Simulation summary

monoclinic calcium acetylide-III; r²SCAN; cell volume per atom: 16.1 A^3/atom; vs experiment: CaC2 (P-1): volume 16.32 Å³/atom (diffraction)
Mo3GaO6 (P-1, no. 2), no spin; r²SCAN; cell volume per atom: 11.8 A^3/atom
Al2CaKF9 (C2221, no. 20); r²SCAN; cell volume per atom: 12.7 A^3/atom; vs experiment: volume 12.83 Å³/atom (diffraction)
BaNi2Al (Pmmn); r²SCAN; cell volume per atom: 21.3 A^3/atom
PtO7N2 (P21, no. 4); r2SCAN+rVV10; cell volume per atom: 12.0 A^3/atom
VRuF6 (P-1, no. 2); r2SCAN+U; cell volume per atom: 12.3 A^3/atom
rubidium auride (RbAu) (Pm-3m, no. 221); r²SCAN; cell volume per atom: 34.3 A^3/atom; vs experiment: volume 34.64 Å³/atom (diffraction)
ZnVZr (P4mm, no. 99); r²SCAN; cell volume per atom: 16.8 A^3/atom
In3NiO6 (P-3, no. 147); r2SCAN+U; cell volume per atom: 11.9 A^3/atom
niobia (Nb2O5) (C2221, no. 20); r2SCAN+rVV10; cell volume per atom: 11.8 A^3/atom; vs experiment: Nb2O5 (C2/c): volume 11.91 Å³/atom (diffraction)
IrMo3Te5 (C2/m); r2SCAN+rVV10; cell volume per atom: 24.7 A^3/atom
MgGe2Se5 (C2/m, no. 12); r2SCAN+rVV10; cell volume per atom: 25.1 A^3/atom
VBO4 (I41/amd, no. 141); HSE; cell volume per atom: 7.8 A^3/atom
Pt2Ir3P2 (C2/c, no. 15); r2SCAN+rVV10; cell volume per atom: 14.5 A^3/atom
Mn2GeWO6 (P21/c); HSE; cell volume per atom: 10.3 A^3/atom
Ti3SiO6 (P4/nmm, no. 129); r2SCAN+U; cell volume per atom: 14.3 A^3/atom